Calculated properties

PBEsol run on hexagonal diamond Si, -1.5% biaxial strain in the (10-10) plane finished: average volume per atom = 20 A^3/atom [measured: unstrained Si (Fd-3m): volume 20.02 Å³/atom (diffraction)]
r2SCAN run on tetragonal NbVAu₂ (space group #123) finished: electronic DOS in a window of about ±0.4 eV centered on the Fermi energy = 1.010 states/eV per atom, frequency of the highest optical mode at Γ in the computed cell = 212.1 cm-1, ΔE_mix vs. P4/mmm NbAu and P4/mmm VAu = 14.10 meV per atom
PBEsol run on AgAlO2 (space group Pna21), +1.5% uniaxial strain along [001] (remark: doubtful) finished: static dielectric constant κ = 10
LDA run on cubic Sr₄Ag (space group #221) finished: average volume per atom = 44 A^3/atom